Calculated properties

YAg3Ge (P4mm, #99) | PET-MAD-S 1.6 (machine-learned potential) (remark: without LO-TO splitting) | top optical phonon: 229 cm⁻¹
SrAl2P2 (P6_3/mmc, #194) | r²SCAN (remark: without LO-TO splitting) | top optical phonon: 443 cm⁻¹
Fe9Al2Zn (P-3m1) | PBEsol+SOC | calculated band gap: 0.00 eV
RbIn4 (I4/mmm) | r²SCAN | lowest optical phonon at the zone centre (negative if imaginary): 40.58 cm⁻¹ | resistivity from phonons at 300 K (in the basal plane): 17.31 μΩ cm | resistivity from phonons at 300 K (along c): 60.69 μΩ cm | electron-phonon coupling constant λ: 0.400 | electrons' mean free path at 300 K: 10.46 nm
HfNi4Pt (F-43m) | HSE06 | lowest optical phonon at the zone centre (negative if imaginary): 121.8 cm⁻¹
AlB2-type ZrB2 (P6/mmm) | r²SCAN | bulk modulus: 244 GPa [observed: bulk modulus 215 GPa (AlB2 type)]
BeCdSe2 (Cm, #8), at 1 GPa | r²SCAN (remark: without LO-TO splitting) | top optical phonon: 505 cm⁻¹
LaHgS2 (Pmma, #51) | MACE-MPA-0 (machine-learned potential) | energy of formation: -1.13 eV per atom
YRh2B2C (I4/mmm, #139) | LDA | density of states within about 0.2 eV of the Fermi level: 0.346 states/eV per atom
ScIn2AlN4 (Amm2, #38), at 15 GPa | PBEsol | volume: 12.7 Å³ per atom
α-KrF2 | HSE06+D3 | volume: 20.0 Å³ per atom
Mg2Cd2ZnTe5 (R3m) | PET-OMAD-S (machine-learned potential) (remark: without LO-TO splitting) | top optical phonon: 272 cm⁻¹
NbCuZn (P-6m2, #187) | HSE06 (remark: without LO-TO splitting) | top optical phonon: 246 cm⁻¹
ordered Mg0.5Zn0.5O (P-3m1, #164), -0.5% uniaxial strain along [0001] | DD-r2SCANH | calculated band gap: 4.87 eV [observed: Mg0.5Zn0.5O (alloy, P63mc): band gap 4.5 eV (film)]
LuScInF7 (Amm2, #38) | r2SCAN+SOC | volume: 15.3 Å³ per atom
Y2Mn2Ga (Cmmm) | r2SCAN+rVV10 | energy of formation: 0.02 eV per atom